Computed values

| Formula | Space group | Case | Theory | Remark | Result | experimental value |
|---|---|---|---|---|---|---|
| Ta4Nb3 | I4/mmm, #139 | - | mBEEF | - | E_f 0.00 eV/atom | - |
| Ba2V2Se2OF2 | I4/mmm | +0.75% uniaxial strain along [100] | PBEsol | not the ground state | mean density of states in a window of roughly ±0.2 eV centred on EF 0.455 states/eV per atom; spin polarisation of the electronic states near the Fermi level 16.63 %; highest spin moment of any atom 0.985 μB; strain energy 0.334 meV atom⁻¹; uniaxial tensile stress (negative in compression) 0.864 GPa | - |
| KCoO2 | P4/nmm, #129 | (001) biaxial strain, ε = -2% | r2SCAN | not the ground state | computed bandgap 0.87 eV | - |
| Ba2SrAs2 | P-3m1, #164 | (0001) biaxial strain, ε = +1.5% | M06 | - | computed bandgap 1.53 eV | - |
| Cu2HgGeSTe2Se | Cm, #8 | - | MS-PBEl | doubtful: it includes the strain energy of another functional's geometry | E_f -0.13 eV/atom | - |
| TiTa7 | P4/mmm | - | EAM (force field) | - | volume 18.0 Å3/atom | - |
| SrZn2P | I-4m2, #119 | - | PBEsol | - | bulk resistivity × MFP, directional mean 20.76 10⁻¹⁶ Ω m²; basal-plane ρλ 18.68 10⁻¹⁶ Ω m²; c-axis resistivity–mean free path product 26.71 10⁻¹⁶ Ω m²; Hill-averaged Poisson ratio 0.320; polycrystalline longitudinal sound velocity 4.275 km/s; S-wave velocity of the polycrystalline material 2.201 km/s | - |
| VF2Cl2 | P2/c, #13 | at a pressure of 4.5 GPa | HSE06+D3(BJ) | - | lowest q = 0 optical phonon frequency ν_opt (minus sign if imaginary) 88.68 cm^-1 | - |
| Mo3Cu | Pm-3n, #223 | constrained to the Mo3Al lattice | mBEEF | - | computed bandgap 0.00 eV | - |
| ordered InP0.75Sb0.25 | I-42m, #121 | - | HSE06 | - | computed minimum direct band gap 0.904 eV | - |
| KNaMg2Si4O10F2 | C2/m | -4.5% uniaxial strain along [100], other dimensions held | r2SCAN | without LO-TO splitting | maximum zone-center phonon frequency (no LO-TO splitting) 1166 cm^-1 | - |
| AgGaTe2 | R-3m, #166 | - | r2SCAN | - | mean density of states in a window of roughly ±0.2 eV centred on EF 0.501 states/eV per atom; Fermi-surface average of vF 6.345 10⁵ m/s; direction-averaged ωp 5.027 eV; free-carrier plasma energy in the ab plane 5.107 eV; intraband plasma energy for polarisation parallel to the c axis 4.865 eV; bulk resistivity × MFP, directional mean 13.55 10⁻¹⁶ Ω m² | - |
| YInS2 | P63/mmc, #194 | - | MACE-MPA-0 (machine-learned potential) | - | G_Hill 22.81 GPa; modulus of elasticity (Hill average) 55.51 GPa; C11 71.42 GPa; C12 18.74 GPa; C13 13.41 GPa; C33 61.63 GPa | - |
| KRbNa2ZrTe4 | P2 | - | SevenNet-l3i5 (machine-learned potential) | - | lowest q = 0 optical phonon frequency ν_opt (minus sign if imaginary) 21.01 cm^-1 | - |
| Sb2O5 | Fdd2, #43 | (001) biaxial strain, ε = +2% | PBEsol | without LO-TO splitting | maximum zone-center phonon frequency (no LO-TO splitting) 832 cm^-1 | - |
| ordered AlP0.6Sb0.4 | R3m, #160 | - | optB86b-vdW | - | computed minimum direct band gap 0.521 eV | - |
| NiB4 | R-3m, #166 | (0001) biaxial strain, ε = -2% | PBEsol | - | computed bandgap 0.00 eV | - |
| CdZnGeSe4 | I-4, #82 | -1.2% [100] uniaxial strain | PBEsol | - | lowest q = 0 optical phonon frequency ν_opt (minus sign if imaginary) 61.53 cm^-1 | - |
| BeMg3SeTe2S | Cm, #8 | - | PET-OMat-S (machine-learned potential) | - | E_f -0.84 eV/atom | - |
| MgZnGeS4 | I-4, #82 | +1.2% [110] uniaxial strain | r2SCAN | - | static εr 7.9 | - |
| coesite (SiO2) | - | (100) biaxial strain, ε = -1.2% | PBEsol | - | volume 11.4 Å3/atom | unstrained SiO2 (C2/c): volume = 11.39 Å³/atom (diffraction) |
| Ti3CN2 | Immm, #71 | - | PET-OMat-S (machine-learned potential) | - | G_Hill 178.6 GPa; modulus of elasticity (Hill average) 434.2 GPa; Hill-averaged Poisson ratio 0.216; polycrystalline longitudinal sound velocity 9.751 km/s; S-wave velocity of the polycrystalline material 5.871 km/s; Debye temperature from elastic constants 903.0 K | - |
| WAl | Fd-3m, #227 | - | MS2 | - | computed bandgap 0.00 eV | - |
| Ga5PAs4 | I-4m2 | - | PET-OMAD-S (machine-learned potential) | - | E_f -0.33 eV/atom | - |
| Hg2Pb5S4Se3 | R3m, #160 | - | PET-OMat-S (machine-learned potential) | without LO-TO splitting | maximum zone-center phonon frequency (no LO-TO splitting) 214 cm^-1 | - |
| YScInGaN4 | Pm | - | PBEsol | - | ε∞ (isotropic average) 7.095; static refractive index n(0) averaged over directions 2.664 | - |
| NaLi5Br2I4 | Cmmm | - | r2SCAN | - | average electron effective mass 0.33 m_0 | - |
| CaZrN2 | R-3m, #166 | - | r2SCAN | - | computed minimum direct band gap 1.477 eV | - |
| PtIn6 | P4/mmm | - | LDA | doubtful: it includes the strain energy of another functional's geometry | E_f -0.13 eV/atom | - |
| Ti2SSeTe2 | P3m1, #156 | (0001) biaxial strain, ε = -3.6% | rVV10 | - | lowest q = 0 optical phonon frequency ν_opt (minus sign if imaginary) 23.03 cm^-1 | - |
| MgGaAlSeSTe2 | P1 | +1.5% biaxial strain in the (010) plane, other dimensions held | r2SCAN | doubtful: two programs disagree under PBEsol | shortest center-to-vertex distance in the Ga coordination polyhedron 2.338 angstrom | - |
| Ba4SbI4Cl | Immm, #71 | - | r2SCAN | doubtful: the cell and its end members may not have kept one structure | ΔH_mix relative to Ba4SbI5 (C2/m) and Ba4SbCl5 (C2/m) 19.30 meV atom⁻¹ | - |